Experimentally, B2Ta (P6/mmm) has a bulk modulus of 336.3 GPa (AlB2-type hexagonal, powder, equation of state from high-pressure X-ray diffraction). At the DFT (r2SCAN) level, AlB2-type B2Ta shows a bulk modulus of 316 GPa.

According to DFT (PBEsol), alpha-SiZr has a bulk modulus of 152 GPa.

According to DFT (PBEsol), antifluorite Na2Te (uniaxial [110] strain of +0.8%) has a bulk modulus of 20 GPa.

At the DFT (PBEsol) level, Al2GaN4Sc in R-3m, no. 166 shows a bulk modulus of 239 GPa.

Measurements on LaTe (Fm-3m) find a bulk modulus of 60.6 GPa. At the DFT-LDA level, rock-salt LaTe shows a bulk modulus of 66 GPa.

Experiment gives CoLiO2 (R-3m) a bulk modulus of 149 GPa (powder, high-pressure X-ray diffraction). At the DFT (PBEsol) level, layered CoLiO2 (under 5 GPa) shows a bulk modulus of 183 GPa.

According to DFT (PBEsol), B20 RuSi has a bulk modulus of 231 GPa.

As measured, unstrained BP (zinc blende, F-43m) has a bulk modulus of 173 GPa (elastic measurements). At the DFT (PBEsol) level, zinc-blende BP in F-43m, no. 216 (biaxial ε∥ = +3%, (001) plane) shows a bulk modulus of 142 GPa.

At the PET-OMAD-S (machine-learned potential) level, InGaAlSb3 in Imm2 shows a bulk modulus of 46 GPa.

When CdTiO3 (perovskite, Pnma) is measured, the bulk modulus is 212 GPa (isotropic aggregate). According to DFT (PBEsol), ilmenite CdTiO3 in R-3 has a bulk modulus of 167 GPa.

In the lab, OZn (P63mc) shows a bulk modulus of 139.4 GPa (wurtzite). At the DFT (PBEsol) level, wurtzite OZn in P63mc, no. 186 shows a bulk modulus of 146 GPa.

Measurements on HgSe (zinc blende, F-43m) find a bulk modulus of 51.6 GPa (high-pressure elastic constant measurement). At the DFT (PBE) level, wurtzite HgSe shows a bulk modulus of 42 GPa.